DFT results

Formula	Symmetry	System	Theory	Mean atomic volume [Å³/atom]	experiment
Cs$_2$Cd$_2$SPo$_2$	C2/m	+1% uniaxial strain along [001]	DFT (PBEsol)	38.2	-
ordered Mg$_{0.75}$Zn$_{0.25}$O	Pmmm	at 4 GPa	r2SCAN meta-GGA	9.2	-
CaYCuSi	F-43m	-	r2SCAN+rVV10	21.4	-
SrZnC2O6	R-3	-	SevenNet-l3i5+D3(BJ) (machine-learned potential)	11.8	-
CsTlCu$_2$Br$_3$Cl	P1	-1.2% biaxial strain in the (001) plane	DFT (PBEsol)	32.5	-
ordered Si$_{0.75}$Ge$_{0.25}$O$_2$	Pmmm	-	MS1	8.2	-
SrPt2Cd3	P6/mmm	-	r2SCAN+SOC	22.0	-
AgCuZn$_2$	Pmm2	-	r2SCAN+rVV10	13.9	-
Cs2LiAlH6	P-3m1	-	r2SCAN meta-GGA	16.2	-
La$_4$Ag$_2$O	I4/mmm	-	DFT (PBEsol)	26.4	-
γ-Ca$_2$SiO$_4$	Pnma	-	MACE-MPA-0+D3(BJ) (machine-learned potential)	13.8	volume = 14.02 Å³/atom (diffraction)
Li3Sb	Fm-3m	-	PET-MAD-S 1.6 (machine-learned potential)	17.5	volume = 17.75 Å³/atom (diffraction)
CdSiN$_2$	I-42d	at 20 GPa	r2SCAN+D3(BJ)-ATM	10.7	-
Sr2CaO3	P-3m1	-	DFT (PBEsol)	15.8	-
Y2ScInN4	P4/mmm	-	r2SCAN+D3(BJ)	13.3	-
LuTaSe$_4$	P2/c	-	rev-vdW-DF2	24.3	-
CsMgZn$_3$Bi$_3$	Pmm2	-	r2SCANh	30.7	-
Nb$_2$WTaC$_4$	Cm	-	SOGGA11	11.3	-
Ti2CuAs4	P-4m2	-	r2SCAN meta-GGA	16.9	-
SiGeO4	P2/c	-	r2SCAN meta-GGA	8.4	-
HfTiGe$_2$O$_8$	Cmm2	-	r2SCAN meta-GGA	10.4	-
In4NPAs2	P-42m	-	PET-MAD-S 1.6 (machine-learned potential)	24.0	-
CaCe2ZrO6	R-3	-	DFT (PBEsol)	14.6	-
Zr$_2$Nb$_2$Zn	I4/mmm	-	PET-OMAD-S (machine-learned potential)	18.6	-